L12-ordered NiPt3
functional: DFT (PBE)
bulk modulus: 253 GPa

In2PSb (P3m1)
functional: DFT (PBE)
lowest optical phonon at the zone centre (negative if imaginary): 37.54 cm⁻¹

monoclinic ordered W0.25Mo0.75N (#12), ε_[010] = -1.5%, uniaxial
functional: r2SCAN meta-GGA
longest distance from N to its first shell of neighbours: 2.221 Å
mean transverse strain: 0.348 %

monoclinic ordered In0.5Ga1.5O3 (#8)
functional: DFT (PBE)
shortest distance from Ga to its first shell of neighbours: 1.844 Å
longest distance from Ga to its first shell of neighbours: 2.147 Å

monoclinic SSeTi (#12)
functional: rev-vdW-DF2
density of states within about 0.2 eV of the Fermi level: 0.190 states/eV per atom

tetragonal O2PbSeTi (#123), constrained to the PbTiO2S lattice
functional: DFT (PBE)
lowest optical phonon at the zone centre (negative if imaginary): -299.8 cm⁻¹

tetragonal O3RuSr (#140), ε_[110] = +1%, uniaxial
functional: DFT (PBE)
mean transverse strain: -0.247 %

Al2AsSb (P3m1), on the lattice of Ga2AsSb
functional: PET-OMat-S+D3(BJ) (machine-learned potential)
bulk modulus: 61 GPa

tetragonal AgCdHf2 (#99), (001) plane strained biaxially by +3%
functional: SCAN
mean Fermi velocity: 5.818 10⁵ m/s
energy relative to the unstrained cell: 9.049 meV/atom
mean in-plane stress, positive in tension: 2.815 GPa

Ga-jadeite (GaNaO6Si2), ε_[100] = +2.25%, uniaxial
functional: DFT (PBE)
volume: 11 Å³/atom
measured: unstrained GaNaO6Si2 (C2/c): volume = 10.40 Å³/atom (145 K, diffraction)

orthorhombic B4Mn3W3 (#38), ε_[001] = +1%, uniaxial
functional: DFT (PBEsol)
volume: 10 Å³/atom

hexagonal C2SiTi (#186)
functional: WC
electron effective mass: 0.37 m_e

pyrite-type FeTe2 (Pa-3)
functional: MACE-MPA-0 (machine-learned potential)
remark: doubtful: it includes the strain energy of another functional's geometry
energy relative to the Pnnm structure: 15.31 meV/atom

rhombohedral Ga2InO6Sc (#146), (0001) plane strained biaxially by -1.5%
functional: DFT (PBE)
energy relative to the unstrained cell: 6.168 meV/atom
mean in-plane stress, positive in tension: -5.628 GPa

monoclinic AlGa2S3Se3Tl3 (#8)
functional: r2SCAN+D3(BJ)
volume: 26 Å³/atom

Mo4SSe3Te4 (Pm), -0.8% uniaxial strain along [010]
functional: r2SCAN+rVV10
longest distance from Se to its first shell of neighbours: 2.566 Å
mean transverse strain: 0.153 %